Ta2NiC2 (I4/mmm)
functional: r2SCAN
total magnetic moment per atom: 0.00 Bohr magnetons per atom

Li3Pd (Fm-3m)
functional: r2SCAN
enthalpy of formation: -0.26 eV/atom

CsOS₂V₂ (P4/mmm)
functional: r2SCAN
enthalpy of formation: -1.78 eV/atom

SiTiZr (P6̄2m)
functional: r2SCAN
total magnetic moment per atom: 0.00 Bohr magnetons per atom

ClF₂Mn (P4/mmm)
functional: r²SCAN+rVV10
enthalpy of formation: -2.32 eV/atom

ZnSnP2 (Pmc21)
functional: HSE06
volume: 22.8 Å^3/atom

SmTl (P4/mmm)
functional: PBE
volume: 28.7 Å^3/atom
expt.: volume = 27.63 Å³/atom (diffraction)

LiN₃ (R3̄m)
functional: HSE06 under pressure (with r²SCAN's cells and pressures)
derivative of the minimum direct HSE06 bandgap with respect to ln V: 1.97 eV